DFT results

Compound; Space group; System; Theory; Result; expt.
In₆Se₅S; Cm; -; PBE+D3(BJ); "a-axis length 16.65 Å; lattice parameter b 4.001 Å; cell length c 12.38 Å; ρ 5.409 g/cm³; average nearest-neighbor distance 2.624 Å; β (conventional cell) 123.8 °"; -
CrCdSTe; P3m1; -; PBEsol; "a-axis length 3.809 Å; cell length c 6.663 Å; ρ 6.428 g/cm³; average nearest-neighbor distance 2.631 Å; shortest interatomic distance 2.481 Å"; -
In3GaN4; Cm; -; PBE; "a-axis length 12.82 Å; lattice parameter b 3.485 Å; cell length c 6.052 Å; ρ 6.536 g/cm³; average nearest-neighbor distance 2.074 Å; β (conventional cell) 117.9 °"; -
rock-salt TiC; Fm-3m; O substituting for C, 1 in 16; r²SCAN; "a-axis length 4.329 Å; average distance from the dopant site to its 6 nearest neighbors 2.205 Å; volume change per atom -0.283 %"; -
barium aluminum niobate; P4/mmm; -; PBE; "a-axis length 4.036 Å; cell length c 8.066 Å; ρ 6.201 g/cm³; average nearest-neighbor distance 2.147 Å; mean nearest-neighbour (NN) distance of niobium for a coordination number of 6 2.006 Å"; -
NbSSe; Pm; -; PBE+D3(BJ); "a-axis length 5.839 Å; lattice parameter b 3.366 Å; cell length c 6.377 Å; ρ 5.690 g/cm³; average nearest-neighbor distance 2.501 Å; β (conventional cell) 108.3 °"; -
ordered Zr₀.₅Ti₀.₅Si; Pmn2₁; -; PBEsol; "a-axis length 3.700 Å; lattice parameter b 6.696 Å; cell length c 5.138 Å; ρ 5.095 g/cm³; average nearest-neighbor distance 2.524 Å; shortest interatomic distance 2.426 Å"; -
HfSnS2Se2; Pm; -; PBE+D3(BJ); "a-axis length 5.938 Å; lattice parameter b 3.683 Å; cell length c 6.526 Å; ρ 6.043 g/cm³; average nearest-neighbor distance 2.589 Å; β (conventional cell) 91.28 °"; -
Co₂Pd₃CrO₆; C2/m; -; PBEsol; "a-axis length 4.911 Å; lattice parameter b 8.506 Å; cell length c 6.160 Å; ρ 7.834 g/cm³; average nearest-neighbor distance 1.921 Å; β (conventional cell) 105.4 °"; -
BiSbSeTe₂; P1; Pb_Bi center (next to 4 Se and 2 Te), 1 in 6; PBE+D3(BJ); "a-axis length 4.225 Å; lattice parameter b 7.338 Å; cell length c 10.23 Å; average distance from the dopant site to its 6 nearest neighbors 3.085 Å; volume change per atom -0.483 %"; -
B20 RuGe; P213; In substituting for Ge, 1 in 16; LDA; "a-axis length 4.815 Å; average distance from the dopant site to its 13 nearest neighbors 2.811 Å; volume change per atom 1.211 %"; -
ε-InAu₃; -; -; LDA; "a-axis length 4.678 Å; lattice parameter b 5.870 Å; cell length c 5.115 Å; ρ 16.69 g/cm³; average nearest-neighbor distance 2.884 Å; shortest interatomic distance 2.881 Å"; a = 4.746, b = 5.864, c = 5.168 Å (X-ray diffraction, on the paper's own axes)